Computed values

| Crystal | Space group | Case | Functional | Remark | Result | experimental value |
|---|---|---|---|---|---|---|
| Cs2ZnSi | Cmcm | -1% (001) biaxial strain | PET-MAD-S 1.6 (machine-learned potential) | - | atomic volume 37.4 Å3/atom | - |
| RuCoNi2Si8 | R-3m | pressurized to 6 GPa | DFT-HSE06 | - | calculated E_gap 0.00 eV | - |
| Ag2CuPTe4 | I-4 | - | LAK | - | calculated lowest direct band-gap energy E_dir 0.228 eV | - |
| In3B2SbAs4 | Imm2 | under uniaxial strain of -2.4% in the [100] direction | DFT-r2SCAN | - | N(E) within ~0.2 eV of EF 0.122 states/eV per atom; tension-positive uniaxial stress -1.531 GPa | - |
| CaReF6 | R-3 | - | B1WC | - | strong-absorption edge at α = 10 × 10⁴ cm⁻¹ 7.613 eV; R(589 nm) 3.304 %; RI at 589 nm 1.444; imaginary part of the refractive index at 589 nm 0.000; RI at 193 nm 1.590; imaginary part of the refractive index at 193 nm 0.002 | - |
| La2FeTe | R-3m | at the lattice parameters of La2GaTe | SevenNet-l3i5 (machine-learned potential) | doubtful: it relaxed to a cell whose proportions differ from the given one's by over 8% | bulk modulus 20 GPa | - |
| B2 NiMn | Pm-3m | under uniaxial strain of +1% in the [001] direction | DFT-r2SCAN | - | magnetic moment 2.41 μB/atom | - |
| IrPdSi | P4/nmm | at the lattice parameters of IrNiSi | DFT (LDA) | - | N(E) within ~0.2 eV of EF 0.553 states/eV per atom | - |
| LuScC3N6 | Cm | - | DFT-r2SCAN | - | density ρ 4.444 g/cm3; average distance from each atom to its closest neighbor 1.408 Å; lattice parameter a 13.83 Å; unit-cell parameter b 3.605 Å; cell length c 5.123 Å; ∠(a, c) of the conventional cell 95.67 degrees | - |
| lutetium trifluoride | Pmmn | - | DFT-r2SCAN | - | atomic volume 11.2 Å3/atom | - |
| Ti2WC2 | P4/mbm | - | HSE12s | - | N(E) within ~0.2 eV of EF 0.189 states/eV per atom | - |
| TiW2Al5 | P4/mmm | under uniaxial strain of -0.5% in the [110] direction | DFT-r2SCAN | - | lattice parameter a 3.859 Å; cell length c 8.117 Å; density ρ 7.563 g/cm3; average distance from each atom to its closest neighbor 2.722 Å; shortest bond length from Ti to its first coordination sphere 2.722 Å; longest Ti bond length in the first coordination shell 2.802 Å | - |
| ordered Sn2CTe0.5Se0.5 | P-6m2 | pressurized to 6 GPa | DFT (LDA) | - | calculated E_gap 0.00 eV | - |
| LaIrSbO6 | P312 | -1.5% (0001) biaxial strain | DFT-r2SCAN | - | magnetic moment 0.11 μB/atom | - |
| yttrium diboride | P6/mmm | at the lattice parameters of NpB2 | DFT-r2SCAN | - | c33 349.2 GPa; c44 165.6 GPa; Poisson's ratio νH in the Hill approximation 0.170; longitudinal wave velocity of the polycrystalline aggregate 8.833 km s⁻¹; transverse elastic wave velocity in the polycrystal 5.568 km s⁻¹; θD from elastic constants 807.9 K | - |
| V5Pd | C2/m | -2.25% biaxial strain in the (001) plane, other dimensions held | MEAM (force field) | doubtful: it relaxed to a cell whose proportions differ from the given one's by over 8% | strain energy Es 18.23 meV/atom; average in-plane stress (σxx + σyy)/2 (tensile > 0) -9.721 GPa | - |
| ZrTa2Fe3 | P4/mmm | in the ferromagnetic phase | DFT (LDA) | - | N(E) within ~0.4 eV of EF 0.956 states/eV per atom; spin polarization near EF 31.63 %; maximum spin magnetic moment on a single atom 0.735 μ_B | - |
| BaInTe2F | P4/mmm | - | DFT-r2SCAN | - | density ρ 5.800 g/cm3; average distance from each atom to its closest neighbor 2.787 Å; lattice parameter a 5.812 Å; cell length c 4.461 Å; average distance from the In site to its 2 nearest neighbors 2.231 Å | - |
| Mn5CoNi | R3m | +1% biaxial strain in the (0001) plane | DFT-PBEsol | - | calculated E_gap 0.00 eV | - |
| tetraphosphorus nonasulfide | P2_1/c | under uniaxial strain of -2% in the [100] direction | rVV10 | - | strain energy Es 0.483 meV/atom; tension-positive uniaxial stress -0.322 GPa | - |
| Mo4GaTe4Se4 | F-43m | -1.5% biaxial strain in the (001) plane | PET-OMat-S (machine-learned potential) | - | atomic volume 23.3 Å3/atom | unstrained Mo4GaTe4Se4 (F-43m): volume 23.03 Å³/atom (diffraction) |
| CsBS2 | Immm | - | DFT-PBEsol | - | calculated lowest direct band-gap energy E_dir 2.965 eV | - |
| ordered Ba0.5Sr0.5Cl2 | P4/mmm | - | DFT (LDA) | - | atomic volume 27.8 Å3/atom | - |
| MnFeCoNi5 | Amm2 | - | DFT-HSE06 | - | E_form -0.24 eV atom⁻¹ | - |
| La2FeIr4Si3 | P-4m2 | - | PET-OMat-S (machine-learned potential) | not the ground state | lowest optical-branch frequency at the BZ center (negative for an imaginary mode) 69.11 cm⁻¹ | - |
| Zr2N2O | C2/m | +3% (100) biaxial strain | DFT-PBEsol | - | atomic volume 12.2 Å3/atom | - |
| Ti2VIr2CoAl2 | I-4 | - | BEEF-vdW | doubtful: it includes the strain energy of another functional's geometry | E_form -0.67 eV atom⁻¹ | - |
| WFe3 | P4/mmm | - | DFT-r2SCAN | - | N(E) within ~0.2 eV of EF 0.558 states/eV per atom; avg. Fermi velocity vF 4.040 10⁵ m/s; spin polarization near EF 16.32 %; maximum spin magnetic moment on a single atom 2.723 μ_B | - |
| BaZrV2O8 | P-3m1 | - | DFT-r2SCAN | doubtful | hole effective mass mh* harmonically averaged over directions 2.111 m₀ | - |
| Magnéli phase Ti9O17 | - | -2% (010) biaxial strain | DFT-HSE06 | doubtful: the cell isn't fully relaxed | atomic volume 10.2 Å3/atom | unstrained Ti9O17 (P-1): volume 10.53 Å³/atom (diffraction) |
| BeZnSiGeAs4 | P1 | - | DFT-HSE06 | - | atomic volume 20.7 Å3/atom | - |
| lead nickel tungstate | C2/m | - | TASK | - | maximum spin magnetic moment on a single atom 1.728 μ_B | - |